DFT results

tetragonal ScGeSb in P4/nmm, no. 129
functional: r²SCAN
ΔHf: -0.54 eV atom⁻¹

orthorhombic Ba2CoS3 in Pnma, no. 62
functional: time-dependent r2SCAN
energy of the dominant peak in the electron energy-loss spectrum from time-dependent DFT: 24.4 eV

orthorhombic RbAlBr4 in Pnma, no. 62
functional: r²SCAN
ΔHf: -1.61 eV atom⁻¹

Sr2GaSbO6 in R-3
functional: DD-r2SCANH with spin-orbit coupling
calculated bandgap: 4.57 eV
measured: Sr2GaSbO6 (I4/m): band gap 3.52 eV (powder, 295 K, diffuse reflectance)